Computed values

Q: What does HSE give for CdSe2Te3Zn4 in No. 8?
A: The calculated maximum gap around the Fermi energy is 1.879 eV and the calculated E_gap (HOMO-LUMO) is 1.879 eV.

Task: estimate the HSE result for Rb2TeCl6 in I4/m.
Answer: calculated maximum gap around the Fermi energy 3.378 eV and calculated E_gap (HOMO-LUMO) 3.378 eV
Experimentally, Rb2TeCl6 (Fm-3m) has an optical gap of 2.38 eV (300 K, diffuse reflectance).

Q: What does HSE give for the neutral point defect As_P (site 2 of 2) in ordered GaP0.25As0.75 in No. 6 (32-site supercell)?
A: The calculated maximum gap around the Fermi energy is 1.715 eV and the calculated E_gap (HOMO-LUMO) is 1.715 eV.
In experiments on GaP0.25As0.75 (alloy, F-43m), the band gap is 1.72 eV (film, photoluminescence).

Task: estimate the r²SCAN result for CdPb3S2Te2 in No. 6.
Answer: calculated maximum gap around the Fermi energy 0.522 eV and calculated E_gap (HOMO-LUMO) 0.522 eV

Task: estimate the DD-RSH-CAM result for the point defect S_O (site 3 of 4) in Cu4GaIn3O8 in No. 10 (site fraction 1/16).
Answer: calculated maximum gap around the Fermi energy 2.575 eV and calculated E_gap (HOMO-LUMO) 2.575 eV

Task: estimate the GGA-PBEsol result for the point defect N_O (4-fold site) in GdO2 in No. 12 (site fraction 1/16).
Answer: calculated maximum gap around the Fermi energy 2.218 eV and calculated E_gap (HOMO-LUMO) 0.000 eV

Q: What does HSE06+D3(BJ) give for Te-site vanadium in Bi2O5Te in No. 39 (site fraction 1/4) (remark: doubtful)?
A: The calculated maximum gap around the Fermi energy is 2.465 eV.
When undoped Bi2O5Te (Aem2) is measured, the band gap is 3.21 eV.

Q: What does GGA-PBEsol give for Ga substituting for In (next to 4 As) in In2Al2PAs3 in Pmm2 (1 in 8)?
A: The calculated maximum gap around the Fermi energy is 0.911 eV and the calculated E_gap (HOMO-LUMO) is 0.911 eV.

Task: estimate the LDA result for the point defect Ga_Al in Al2F2K2O3 in No. 12 (12.5% Ga substitution).
Answer: calculated maximum gap around the Fermi energy 3.717 eV and calculated E_gap (HOMO-LUMO) 3.717 eV

Q: What does HSE06+D3(BJ) give for orthorhombic S2Si?
A: The calculated maximum gap around the Fermi energy is 3.866 eV and the calculated E_gap (HOMO-LUMO) is 3.866 eV.

Q: What does HSE give for the point defect Pb_Al in ordered Ga0.75Al0.25Sb in No. 20 (site fraction 1/4)?
A: The calculated maximum gap around the Fermi energy is 0.426 eV and the calculated E_gap (HOMO-LUMO) is 0.000 eV.

Q: What does r2SCAN0 give for 3R-CuInO2?
A: The calculated maximum gap around the Fermi energy is 2.657 eV and the calculated E_gap (HOMO-LUMO) is 2.657 eV.

Task: estimate the HSE result for the point defect Fe_Mn in BaF4Mn in No. 36 (site fraction 1/4) (remark: not the ground state).
Answer: calculated maximum gap around the Fermi energy 3.686 eV, calculated E_gap (HOMO-LUMO) 3.686 eV, net spin magnetization integrated over the cell 19 μB and largest atomic spin magnetic moment 4.424 μB

Task: estimate the HSE result for the point defect Sb_Sn in Al2O5Sn in No. 63 (site fraction 1/6).
Answer: calculated maximum gap around the Fermi energy 3.307 eV, calculated E_gap (HOMO-LUMO) 0.933 eV, net spin magnetization integrated over the cell 1 μB and largest atomic spin magnetic moment 0.190 μB

Q: What does DD-r2SCANH give for CsCuS in Cmcm?
A: The calculated maximum gap around the Fermi energy is 3.733 eV and the calculated E_gap (HOMO-LUMO) is 3.733 eV.

Task: estimate the HSE result for O3SnSr in No. 74.
Answer: calculated maximum gap around the Fermi energy 3.423 eV and calculated E_gap (HOMO-LUMO) 3.423 eV
As measured, O3SnSr (perovskite, Pnma) has an optical gap of 4.06 eV.

Task: estimate the revPBE0 result for the neutral point defect Y_Sc (site 3 of 3) in N6Sc5Y in No. 123 (48-site supercell).
Answer: calculated maximum gap around the Fermi energy 1.627 eV and calculated E_gap (HOMO-LUMO) 1.627 eV

Task: estimate the HSE result for BeC16Mg7 in No. 8 (small pair separation).
Answer: calculated maximum gap around the Fermi energy 3.729 eV, calculated E_gap (HOMO-LUMO) 3.729 eV and pair interaction energy (negative = attractive) -0.563 eV

Q: What does r2SCAN+rVV10 give for the neutral point defect Va_Ta in Cl5Rb2STa in No. 107 (36-site supercell)?
A: The calculated maximum gap around the Fermi energy is 1.122 eV and the calculated E_gap (HOMO-LUMO) is 1.122 eV.

Q: What does r²SCAN give for Pt substituting for V in Zn3V2O8 in Cmce (1 in 4)?
A: The calculated maximum gap around the Fermi energy is 1.000 eV and the calculated E_gap (HOMO-LUMO) is 1.000 eV.
In experiments on undoped Zn3V2O8 (Cmce), the band gap is 2.96 eV (powder, UV-vis absorption edge with integrating sphere).

Task: estimate the r2SCAN+SOC result for the point defect Nb_Al in delafossite AgAlO2 in No. 166 (site fraction 1/13).
Answer: calculated maximum gap around the Fermi energy 1.420 eV and calculated E_gap (HOMO-LUMO) 0.036 eV
When undoped AgAlO2 (3-layer polytype, R-3m) is measured, the band gap is 3.2 eV (powder, diffuse reflectance).

Task: estimate the HSE result for the point defect Si_P in BaMnP2S8 in No. 147 (site fraction 1/6) (remark: doubtful: the result may have an error that comes from the set-up or the analysis).
Answer: calculated maximum gap around the Fermi energy 0.766 eV

Task: estimate the HSE result for Mo substituting for Ta in LiTaCoGa in F-43m (1 in 8).
Answer: calculated maximum gap around the Fermi energy 0.931 eV, calculated E_gap (HOMO-LUMO) 0.000 eV, net spin magnetization integrated over the cell 1 μB and largest atomic spin magnetic moment 0.635 μB

Q: What does HSE give for the point defect Cu_Sn in cubic perovskite BaO3Sn (site fraction 1/7) (remark: doubtful)?
A: The calculated maximum gap around the Fermi energy is 1.406 eV.
Experiment gives undoped BaO3Sn (perovskite, Pm-3m) a band gap of 3.1 eV.

Q: What does vdW-DF-C09 give for the point defect Ga_Mg in La2MgO6Si in No. 148 (site fraction 1/7)?
A: The calculated maximum gap around the Fermi energy is 3.716 eV and the calculated E_gap (HOMO-LUMO) is 0.000 eV.

Task: estimate the r²SCAN result for AsIn3P2 in No. 186.
Answer: calculated maximum gap around the Fermi energy 0.675 eV and calculated E_gap (HOMO-LUMO) 0.675 eV

Q: What does HSE give for the point defect Pb_Al (site 2 of 3) in Al2GaP3 in No. 25 (site fraction 1/8)?
A: The calculated maximum gap around the Fermi energy is 1.155 eV and the calculated E_gap (HOMO-LUMO) is 0.000 eV.

Q: What does TM give for the point defect Ti_V (site 5 of 5) in O12V5 in No. 1 (20% Ti substitution)?
A: The calculated maximum gap around the Fermi energy is 2.073 eV and the calculated E_gap (HOMO-LUMO) is 2.073 eV.

Q: What does HSE give for a neutral O vacancy in H6Cu3NiO6Cl2 in R-3m (36-atom cell) (remark: doubtful)?
A: The calculated maximum gap around the Fermi energy is 1.575 eV.

Q: What does HSE give for the neutral point defect Va_O in BaBiO6Rh in No. 149 (27-site supercell) (remark: doubtful)?
A: The calculated maximum gap around the Fermi energy is 0.797 eV.

Q: What does LDA give for the point defect Bi_Se in chalcopyrite BCuSe2 in No. 122 (25% Bi substitution)?
A: The calculated maximum gap around the Fermi energy is 0.707 eV and the calculated E_gap (HOMO-LUMO) is 0.000 eV.

Q: What does RS-DDH give for 4H-CSi in No. 186?
A: The calculated maximum gap around the Fermi energy is 3.256 eV and the calculated E_gap (HOMO-LUMO) is 3.256 eV.
Measurements on it find a band gap of 3.2 eV (4H, scanning tunnelling spectroscopy).